trigonal TaVN2 (space group P3m1) by PBEsol -> formation enthalpy -0.94 eV/atom
monoclinic HfTiI8 (space group P2) by PBE+D3(BJ) -> crystal density 5.417 g cm⁻³, nearest-neighbor distance averaged over all atoms 2.708 Å, a 6.891 Å, length of lattice vector b 8.238 Å, c-axis lattice parameter 7.054 Å, β angle of the conventional unit cell 108.1 deg
rhombohedral Ga3BP4 (space group R3m) by LDA -> average volume per atom 17.6 Å³ per atom
hexagonal LuFe6Ge3Si3 (space group P-6m2), magnetic moments reversed on every other (0001) plane by r²SCAN -> electronic DOS in a window of about ±0.4 eV centered on the Fermi energy 0.453 states/eV per atom, largest atomic spin magnetic moment 2.261 μ_B
LaLuO3 (space group P3m1) by MACE-MPA-0 (machine-learned potential) -> average volume per atom 14.7 Å³ per atom
rock-salt InN (space group Fm-3m), -0.8% uniaxial strain along [001] by rSCAN -> average volume per atom 12.6 Å³ per atom; vs experimental value: unstrained InN (P63mc): volume = 15.39 Å³/atom (diffraction)
ScSbSe2Te, 2D sheet, in-plane εxx = εyy = +0.5% by HSEsol (remark: doubtful) -> ionisation energy 6.45 eV
trigonal Sn5S3Se7 (space group P3m1) by LDA -> harmonic average of the effective mass of holes over crystal directions 0.544 m_e
monoclinic In3NPAs (space group Cm), +1.6% [001] uniaxial strain, lateral dimensions fixed by PBE -> strain energy 1.561 meV/atom, applied uniaxial stress (σ > 0 for tension) 1.430 GPa
cubic perovskite CsCdF3 (space group Pm-3m), +3.6% uniaxial strain along [001] by r²SCAN -> strain energy 5.783 meV/atom, applied uniaxial stress (σ > 0 for tension) 2.974 GPa
SnGeSi4 (space group P3m1), +0.75% uniaxial strain along [1-100] by PBE -> average Poisson strain -0.146 %
orthorhombic Co4HfZrSi4 (space group Cmmm) by PBEsol -> average volume per atom 13.1 Å³ per atom
AuNiPdGe (space group P3m1) by PBEsol -> average volume per atom 14.7 Å³ per atom
rhombohedral PbMgSSe (space group R3m), at p = 6 GPa by PW91 -> average volume per atom 24.9 Å³ per atom
rhombohedral Ta2Nb3C5 (space group R-3m), keeping the Ta2Nb3N5 lattice by LDA -> electronic DOS in a window of about ±0.2 eV centered on the Fermi energy 0.341 states/eV per atom
α-MnS (space group Fm-3m) by PBE (remark: not the ground state) -> crystal density 4.383 g cm⁻³, nearest-neighbor distance averaged over all atoms 2.545 Å, a 5.090 Å, average of the 6 shortest interatomic distances from the Mn site 2.545 Å; vs experimental value: density = 4 g/cm³ (α, cubic, 298 K), a = 5.21 Å (NaCl type (B1), 299 K)
trigonal Pd2Te2SeS (space group P3m1), P3m1 ordering, 12% unlike pairs by PBE (remark: doubtful: it includes the strain energy of another functional's geometry) -> energy relative to the P3m1 ordering with 50% unlike pairs 19.18 meV/atom
AgTe3 (space group Im-3m), +1.5% uniaxial strain along [111] by r²SCAN (remark: doubtful) -> electronic DOS in a window of about ±0.2 eV centered on the Fermi energy 0.392 states/eV per atom, average Fermi velocity 8.476 10⁵ m/s
rutile-type cobaltous fluoride by PBE+U (remark: not the ground state) -> largest atomic spin magnetic moment 2.756 μ_B; vs experimental value: ordered moment = 2.57 μB (rutile, powder, for Co, neutron diffraction)
tetragonal PbSnSeTe (space group P4/mmm) by PBE -> average volume per atom 32.2 Å³ per atom
monoclinic Ba2Ti2N3F3 (space group Cm) by LDA -> electronic DOS in a window of about ±0.2 eV centered on the Fermi energy 0.265 states/eV per atom
rhombohedral CdZn2S3 (space group R3), (0001) in-plane biaxial strain of -1% by HSE06@PBE -> calculated direct band gap 2.606 eV
tetragonal InGa5Sc2N8 (space group P-42m), uniaxial strain ∥ [001]: -2% by PBEsol -> strain energy 1.770 meV/atom, applied uniaxial stress (σ > 0 for tension) -2.176 GPa
VZrSe4, 2D sheet, in-plane εxx = εyy = +1.2% by HSE06 -> calculated band gap Eg 0.00 eV
hexagonal Eu3Ni7B2 (space group P-6m2) by PBE+U -> largest atomic spin magnetic moment 6.790 μ_B
trigonal WNbS3Te (space group P3m1), (0001) in-plane biaxial strain of +2.4% by PBE+D3(BJ) -> ε⊥ (normal to the (0001) plane) -1.711 %
L10 NiCu (space group P4/mmm) by PBE -> minimum optical phonon frequency ω_min at the Γ point (imaginary modes negative) 189.1 cm^-1
NdGa3 (space group Pm-3m) by WC -> net magnetic moment μ 0.00 Bohr magnetons per atom
trigonal Re4SSeTe6 (space group P3m1) by rev-vdW-DF2 -> average volume per atom 23.9 Å³ per atom
orthorhombic Co2PtNi (space group Pmmm) by LDA (VWN) -> electronic DOS in a window of about ±0.2 eV centered on the Fermi energy 1.154 states/eV per atom, average Fermi velocity 2.795 10⁵ m/s, DOS spin polarization near EF -69.00 %, largest atomic spin magnetic moment 1.730 μ_B
rhombohedral Ti2Si3C5 (space group R3m), uniaxial strain ∥ [1-100]: -0.8% by PBEsol (remark: doubtful) -> harmonic average of the effective mass of holes over crystal directions 1.344 m_e
α-titanium (space group P63/mmc) by r²SCAN -> average volume per atom 17.3 Å³ per atom; vs experimental value: volume = 17.64 Å³/atom (diffraction)